Calculated properties

| compound | symmetry | method | formation enthalpy [eV atom⁻¹] | lab value |
|---|---|---|---|---|
| CaLaMnSbO6 | #7 | r2SCAN | -2.64 | - |
| bixbyite yttrium oxide | - | HSE06 | -3.72 | formation enthalpy = -1905.3 kJ/mol (298 K) |
| BiSc3Te2 | #71 | r2SCAN | -1.13 | - |
| Be2TeSe | #122 | r2SCAN | -0.67 | - |
| Rb4BeP2 | #166 | r²SCAN+rVV10 | -0.48 | - |
| Hf3NiO | #63 | r2SCAN | -1.36 | - |
| CuCdAlTe3 | #8 | HSE06 | -0.52 | - |
| lead-tin yellow type I (Pb2SnO4) | #135 | HSE06 | -1.35 | - |
| RaSb2O6 | Cmcm | r2SCAN | -1.99 | - |
| GaAl2P3 | #9 | HSE06+D3 | -0.62 | - |
| anti-Th3P4-type La4Sb3 | - | r²SCAN+rVV10 | -1.34 | formation enthalpy = -832.1 kJ/mol, or -1.232 eV/atom (300 K, direct-reaction isoperibol calorimetry) |
| HoRuSi2 | P21/m | r2SCAN | -0.89 | - |